Al2SeS [P-6m2, hexagonal] by PBE+D3(BJ) => C13 9.67 GPa, C33 37.79 GPa, C44 8.96 GPa, Poisson's ratio (Hill) 0.249
InGa5Al2N8 [I-4m2, tetragonal], +1% biaxial strain in the (001) plane, other dimensions held by GLLB-SC => hole eff. mass (directional harmonic avg.) 0.486 m₀
Zr3Sn3N8 [R-3m, rhombohedral] by PET-OMat-S (machine-learned potential) => C44 74.87 GPa, Poisson's ratio (Hill) 0.291, longitudinal wave velocity of the polycrystalline aggregate 6.660 km/s, transverse sound velocity vt of the polycrystalline aggregate 3.615 km/s, ΘD (elastic) 500.6 K
GeSi3 [R3m, rhombohedral], at 4 GPa by DFT-PBEsol (remark: without LO-TO splitting) => highest-frequency Γ mode without LO–TO splitting 514 cm-1 [experiment: Si0.75Ge0.25 (diamond-type random alloy, Fd-3m): highest zone-centre phonon = 502 cm⁻¹ (film, 300 K, Raman scattering)]
ZrWS4 [P2/m, monoclinic], at 1.5 GPa by DFT (LDA) => density of states N(E) averaged over approximately EF ± 0.2 eV 0.511 states/eV per atom
In2GaSb3 [P3m1] by MACE-MPA-0 (machine-learned potential) => lowest q = 0 optical phonon frequency ν_opt (minus sign if imaginary) 22.77 cm-1
Hf2ZrNiSi4 [Pm, monoclinic] by DFT-PBEsol => density of states N(E) averaged over approximately EF ± 0.2 eV 0.487 states/eV per atom
MnTa2Fe [P4/mmm] by r2SCAN+rVV10 => density of states N(E) averaged over approximately EF ± 0.2 eV 0.572 states/eV per atom, mean magnitude of the group velocity on the Fermi surface 3.959 10⁵ m/s, near-EF spin polarization 57.67 %, highest spin magnetic moment among all atomic sites 1.354 μB
Li2S [Pn-3m, cubic] by DFT-r2SCAN => formation energy per atom -1.16 eV/atom [experiment: Li2S (Fm-3m): formation enthalpy = -441 kJ/mol, or -1.52 eV/atom (298 K)]
Li2SbOF5 [P31], +0.8% biaxial strain in the (0001) plane by MACE-MPA-0 (machine-learned potential) => cell volume per atom 12.0 Å³ per atom
In2GaAs3 [Imm2] by PET-MAD-S 1.6 (machine-learned potential) => formation energy per atom -0.39 eV/atom
ZnSiN2 [P-6m2] by rev-vdW-DF2 => formation energy per atom 0.38 eV/atom
WMo [Cmmm, orthorhombic], -3% biaxial strain in the (001) plane by EAM (force field) => cell volume per atom 15.3 Å³ per atom
PtAgCuTa [Pmmm, orthorhombic] by WC (remark: doubtful) => density of states N(E) averaged over approximately EF ± 0.2 eV 0.687 states/eV per atom, mean magnitude of the group velocity on the Fermi surface 3.694 10⁵ m/s
IrNiSi2 [Pmn21, orthorhombic], -3% biaxial strain in the (001) plane by DFT-PBE => cell volume per atom 13.1 Å³ per atom
Ga2AlPAs2 [P3m1, trigonal] by GW (G0W0@PBE) => calculated energy gap 1.60 eV